First-principles data

Calculations on the (001) surface of LaIrGe (P213) (12.9 Å film) with LDA yield a theoretical band gap of 0.0 eV. When bulk LaIrGe (tI12 (LaPtSi), I41md) is measured, the band gap is 0 eV (a metal, no gap).

With r2SCAN, we obtain for SrZnO<sub>2</sub> (R-3m) a theoretical band gap of 2.7 eV. Experimentally, SrZnO2 (Pnma) has a band gap of 3.95 eV (nanostructure, optical absorption edge).

With LDA, we obtain for BaCaAsF (P4/nmm) a theoretical band gap of 1.3 eV.

Calculations on ZrCuGa (P-6m2) with r2SCAN+D3(BJ)-ATM yield a theoretical band gap of 0.0 eV.

Calculations on a (001)-oriented film of Nb<sub>2</sub>Ru (approx. thickness 10 Å, Al instead of the outermost Nb) with HSE06 yield a theoretical band gap of 0.0 eV.

With PBEsol, we obtain for Ta<sub>5</sub>NbS<sub>8</sub> (Pm) a theoretical band gap of 0.0 eV.

Calculations on Cd<sub>2</sub>SeS (P-4m2) with PBEsol+D3 yield a theoretical band gap of 0.9 eV.

Calculations on Rh<sub>2</sub>Cu<sub>5</sub>(100) (C2/c) (film thickness 11.4 Å) with HSEsol yield a theoretical band gap of 0.0 eV.

With r2SCAN, we obtain for Zn<sub>4</sub>P<sub>2</sub>BrCl (I-4) a theoretical band gap of 2.3 eV.

With r2SCAN+SOC, we obtain for Ca<sub>5</sub>LaN<sub>4</sub>(010) (C2/m) (film thickness 7.2 Å) a theoretical band gap of 0.0 eV.

With HSE06, we obtain for Mg<sub>4</sub>NiO<sub>5</sub>(100) (C2/m) (film thickness 4.3 Å) a theoretical band gap of 0.0 eV.

With HSE06, we obtain for the (100) surface of RbAuSe (Cmcm) (6.8 Å film) a theoretical band gap of 2.6 eV.